indium iodide (InI) [Fm3̄m]; PBE; energy relative to the Cmcm structure 3.83 meV/atom
niobium tantalum oxide (NbTa₂O₆) [P3̄m1]; r2SCAN; lowest optical phonon at the zone centre (negative if imaginary) -278.0 cm⁻¹
B₂NP [Amm2]; rVV10; volume 12.8 Å³/atom
tin sulfide (SnS), two-dimensional structure, -1.5% equibiaxial in-plane strain; r2SCAN (remark: doubtful: it relaxed to a cell whose proportions differ from the given one's by over 8%); electron affinity 3.12 eV
Mn2NiAuSb2 [R3m]; revPBE (remark: doubtful: it includes the strain energy of another functional's geometry); energy of formation -0.10 eV/atom
luzonite Ga3AlAs4 [P-43m]; r2SCAN; lattice constant a 5.670 Å; density 4.881 g/cm³; mean distance to the nearest neighbour 2.454 Å; shortest distance from Ga to its first shell of neighbours 2.456 Å; longest distance from Ga to its first shell of neighbours 2.456 Å
rutile MgF2 [P42/mnm], +0.8% biaxial strain in the (001) plane; HSE06@PBE; theoretical smallest direct gap 9.049 eV; vs experiment: unstrained MgF2 (P42/mnm): band gap = 12.4 eV (reflectance)
Cr2S3 [R-3], +2.4% uniaxial strain along [0001]; CHGNet 0.3.0 (machine-learned potential); energy relative to the unstrained cell 1.514 meV/atom; uniaxial stress, positive in tension 1.166 GPa
tantalum vanadium carbide (Ta₅VC₆) [P3̄m1], -1.5% [112̄0] uniaxial strain; vdW-DF-cx; density of states within about 0.4 eV of the Fermi level 0.359 states/eV per atom
Ti₂PtCu intermetallic [P4mm]; MACE-MPA-0 (machine-learned potential); bulk modulus 152 GPa
SnGe₃O₈ [C2/m]; HSE06@PBE; theoretical band gap 2.60 eV
GeWO5 [Pmma], +1% uniaxial strain along [100]; LDA; volume 10.7 Å³/atom
tetragonal FeSi₂, -1.5% [100] uniaxial strain; PET-OMat-S (machine-learned potential); lowest optical phonon at the zone centre (negative if imaginary) 211.0 cm⁻¹
tungsten chromium oxide (WCrO₆) [P4/mmm]; PET-OMat-S (machine-learned potential); shear modulus (Hill average) 98.57 GPa; Young's modulus (Hill average) 239.9 GPa; elastic constant C11 441.4 GPa; elastic constant C12 15.34 GPa; elastic constant C13 0.76 GPa; elastic constant C33 361.7 GPa
kyanite (Al₂SiO₅), +3% strain along [001], no Poisson relaxation; PBE; uniaxial stress, positive in tension 9.259 GPa
SnCd₃Se₃Te [Pm], at the lattice parameters of SnGe₃Se₃Te; LDA; theoretical band gap 0.00 eV